With r²SCAN+rVV10, we obtain for cesium palladium bromide (CsPdBr3) (#194) a cell volume per atom of 30.6 A^3/atom.
Calculations on Y2CoTiO6 (P21/c) with r²SCAN+U yield a theoretical Eg of 2.94 eV.
With HSE06 hybrid DFT, we obtain for gadolinium yttrium hydride (GdY2H5) (#119) a theoretical Eg of 0.00 eV.
With r2SCAN meta-GGA, we obtain for Ti2Mn2CuAl intermetallic (#12) a largest site-resolved magnetic moment of 3.26 Bohr magnetons, a μ0M of 0.49 T, an absolute value of the spin polarization at EF of 19 % and a min(E_non-FM) − EFM of 29 meV per magnetic atom.
With r2SCAN meta-GGA, we obtain for chromium manganese arsenide (CrMn2As2) (#12) a formation enthalpy of -0.33 eV per atom.
Calculations on LuPd2Ga intermetallic (#225) with GGA-PBE yield a bulk modulus K of 115 GPa.
With GGA-PBEsol, we obtain for bismuth oxide (Bi2O3) (#60) a theoretical Eg of 2.00 eV. In the lab, Bi2O3 (phase not stated) shows a band gap of 2.8 eV (n-type).
With GGA-PBE, we obtain for LaMg3 intermetallic (#225) a formation enthalpy of -0.14 eV per atom. When it is measured, the formation enthalpy is -53.6 kJ/mol.
Calculations on calcium titanium rhenium oxide (Ca2TiReO6) (#14) (element: Re) with PBEsol+U+V yield a mean linear-response U of 4.27 eV, a mean linear-response V (metal–ligand) of 1.22 eV and a PBEsol+U+V d-orbital weight at the VBM of 46 %.
With r2SCAN meta-GGA, we obtain for lithium magnesium aluminum oxide (LiMg2AlO4) (#139) a net spin moment of 0.00 μB per atom.
Calculations on orthorhombic CaO3Zr (#62) with GGA-PBE yield a formation enthalpy of -3.29 eV per atom. When it is measured, the formation enthalpy is -3.662 eV/atom (298 K, Kubaschewski's thermochemical tables).
With r2SCAN meta-GGA, we obtain for SrRh2BeSi (I4mm) a cell volume per atom of 17.9 A^3/atom.
With r²SCAN+rVV10, we obtain for K2ReI6 (Fm-3m) a formation enthalpy of -0.77 eV per atom.
With r²SCAN+U, we obtain for chromium ruthenium oxide (CrRu2O6) (#136) a G of 104 GPa and a Young's modulus (Y) of 272 GPa.
With r2SCAN meta-GGA, we obtain for potassium europium magnesium germanide (KEu2Mg4Ge4) (#71) a G of 37.3 GPa and a Young's modulus (Y) of 88 GPa.
With r2SCAN meta-GGA, we obtain for sodium copper carbide (Na3CuC4) (#166) a cell volume per atom of 18.0 A^3/atom.
With r²SCAN+rVV10, we obtain for BiCl2CuSe (#63) a ρ_calc of 6.20 g/cm3, an E_compound − E_competing phases of 36 meV/atom and a cohesive energy of 3.14 eV per atom.
With r2SCAN meta-GGA, we obtain for AuC2N2Rh (#65) a ρ_calc of 7.20 g/cm3, an E_compound − E_competing phases of 538 meV/atom, a cohesive energy of 5.08 eV per atom and a DOS(EF) of 0.28 per eV per atom.
Calculations on Ba2(CO3)(TeO3) (P-1) with r2SCAN meta-GGA yield a net spin moment of 0.00 μB per atom.
Calculations on barium aluminum oxide (BaAl2O4) (#148) with r2SCAN meta-GGA yield a formation enthalpy of -3.13 eV per atom. Measurements on BaAl2O4 (P63) find a formation enthalpy of -3.456 eV/atom (298 K).
With r2SCAN meta-GGA, we obtain for sodium zinc phosphide (NaZnP) (#129) a net spin moment of 0.00 μB per atom.
Calculations on barium calcium yttrium oxide (BaCaY2O5) (#63) with GGA-PBE yield a net spin moment of 0.00 μB per atom.
With r2SCAN meta-GGA, we obtain for SrTiSiO5 (C2/c) a cell volume per atom of 12.2 A^3/atom.
Calculations on CdGeN2 (Pna21) with r2SCAN meta-GGA yield an energy released on O2 uptake of 5.25 eV per molecule and an O2 uptake by weight in the first reaction step of 15.0 %.